Simulation summary

Within PBEsol+DMFT, an Al dopant on a Cr site (4-fold site) in cubic Cr23C6 (space group #225) (1 in 23) is found to have a largest long-lived d-shell local moment in the paramagnetic state of 0.578 μ_B and an instantaneous d-shell moment (maximum over sites) of 2.119 μ_B.
A (100) slab of tetragonal BaRhB (space group #129) (9.7 Å film) was studied in r2SCAN, where its average nearest-neighbor distance equals 2.381 angstrom, its slab thickness between the outermost nuclei equals 8.716 angstrom and its minimum nearest-neighbour distance equals 2.027 angstrom.
A (100) slab of tetragonal CaMgBi (space group #139) (4.5 Å film) was studied in r2SCAN+SOC (remark: doubtful: it includes the strain energy of another functional's geometry), where its γ_surf equals 0.68 J m⁻².
A neutral interstitial H atom in tetragonal Zr2PdZn2 (space group #127) (30-atom cell, from the pure elements) was studied in WC (remark: doubtful: it includes the strain energy of another functional's geometry), where its formation energy E_f equals -0.84 eV.
A (11-20) slab of rhombohedral RbLi2YCl6 (space group #148) (13.0 Å film) was studied in r2SCAN+rVV10, where its calculated minimum direct band gap equals 5.123 eV.
The (001) surface of CoRuP2 (space group P21/m) (11.5 Å film) was studied in MACE-MPA-0 (machine-learned potential), where its γ_surf equals 1.29 J m⁻².
Within vdW-DF-C09, a (11-20) slab of rhombohedral potassium hexafluoroosmate(V) (space group #148) (7.5 Å film) is found to have a largest single-site spin moment (m_max) of 1.960 μ_B.
Within r2SCAN, a (001) slab of tetragonal Co4Ni5 (space group #139) (3.5 Å film) is found to have a density of states within about 0.2 eV of the Fermi energy of 0.963 states/eV per atom, a spin polarisation near the Fermi level of -73.94 % and a largest single-site spin moment (m_max) of 2.107 μ_B.
A two-dimensional structure of trigonal Mg2SeI2 (space group #164) (1 layer) was studied in HSE06+D3, where its valence band maximum below the vacuum level equals 6.76 eV.
monoclinic CoNi2Si6 (space group #12) was studied in r2SCAN, where its a-axis length equals 5.337 angstrom, its b lattice parameter equals 5.340 angstrom, its lattice constant c equals 8.455 angstrom, its theoretical density equals 5.008 g/cm^3, its average nearest-neighbor distance equals 2.300 angstrom and its β (conventional cell) equals 108.4 deg.
Within PET-OMAD-S (machine-learned potential), monoclinic Ti3VMoC5 (space group #8) is found to have a bulk modulus of 269 GPa.
Within WC, Ba2Pt4Ga3Sb (space group C222) is found to have a density of states within about 0.4 eV of the Fermi energy of 0.423 states/eV per atom.
Within PBEsol+DMFT, the (100) surface of NiHfAs2 (space group P4/nmm) (3.8 Å film) is found to have a largest long-lived d-shell local moment in the paramagnetic state of 0.101 μ_B, an instantaneous d-shell moment (maximum over sites) of 1.001 μ_B and a ratio of the quasiparticle effective mass to the band mass of 1.193.
Within HSE03, In2PAs (space group P3m1) is found to have a calculated largest spacing between adjacent energy levels near the Fermi level of 0.733 eV and a calculated energy of the lowest unoccupied state relative to the highest occupied state of 0.733 eV.
Within SCAN+rVV10, triclinic Bi2IBr5 (space group #1) is found to have an E_mix (ref. BiBr3 and BiI3, both R-3) of 3.089 meV atom⁻¹.
Within HSE06, a (010) slab of orthorhombic lead(II) oxide (space group #19) (8.2 Å film) is found to have a calculated minimum direct band gap of 3.060 eV. Measurements on bulk PbO (P4/nmm) find a smallest direct gap of 2.84 eV (300 K, optical absorption).